First-principles data

With DFT-PBEsol, we obtain for HgPbZn2S3Se (Cm) a minimum optical phonon frequency ω_min at the Γ point (imaginary modes negative) of 17.55 cm-1.
Calculations on NbSSe₃V (#156) with r2SCAN+rVV10 yield a density of electronic states g(E) within roughly 0.2 eV on either side of the Fermi level of 0.571 states/eV per atom, a spin polarisation in the vicinity of the Fermi level of 45.70 % and a maximum local spin moment of 1.360 μ_B.
Calculations on WTa2S4Se2 (P-6m2) with r2SCAN+D3(BJ) yield an average volume per atom of 20.3 Å3/atom.
Calculations on CuLa₂Pd₂ (#12) (in the La₂Au₂Cu lattice) with DFT-PBEsol yield a density of electronic states g(E) within roughly 0.2 eV on either side of the Fermi level of 0.705 states/eV per atom.
With SOGGA, we obtain for Ag₃Cu₄Hf₄Pd (#25) a density of electronic states g(E) within roughly 0.4 eV on either side of the Fermi level of 0.445 states/eV per atom.
Calculations on TaMo3Se6Te2 (P3m1) with rev-vdW-DF2 yield a density of electronic states g(E) within roughly 0.4 eV on either side of the Fermi level of 0.291 states/eV per atom, a spin polarisation in the vicinity of the Fermi level of -1.61 % and a maximum local spin moment of 0.174 μ_B.
Experimentally, Kr (solid, Fm-3m) has a band gap of 11.7 eV (from Wannier series limit, n=2 and 3 lines, optical exciton series). Calculations on krypton (#194) with MS2 yield a calculated lowest direct band-gap energy E_dir of 8.001 eV.
In experiments on unstrained LaOBr (P4/nmm), the band gap is 5.35 eV (powder, diffuse reflectance). With HSE06+D3, we obtain for lanthanum oxybromide (#129) (in the YOBr lattice) a calculated lowest direct band-gap energy E_dir of 5.021 eV and a directional harmonic mean hole mass ⟨1/m_h*⟩⁻¹ of 0.747 m₀.
Calculations on TiPbSe (P4/nmm) with DFT (r2SCAN) yield a density of electronic states g(E) within roughly 0.2 eV on either side of the Fermi level of 0.592 states/eV per atom.
Calculations on Ag₂SSe₃SiZn (#8) with DFT (r2SCAN) yield a calculated lowest direct band-gap energy E_dir of 1.287 eV.
With LDA (VWN), we obtain for CCrN₂Nb₂ (#164) a density of electronic states g(E) within roughly 0.2 eV on either side of the Fermi level of 0.338 states/eV per atom, a spin polarisation in the vicinity of the Fermi level of -7.68 % and a maximum local spin moment of 2.410 μ_B.
With DFT-PBEsol, we obtain for Ni₂PdPt₂Ru (#123) ((001) plane strained biaxially by +2%) an out-of-plane strain normal to (001) of -2.622 %.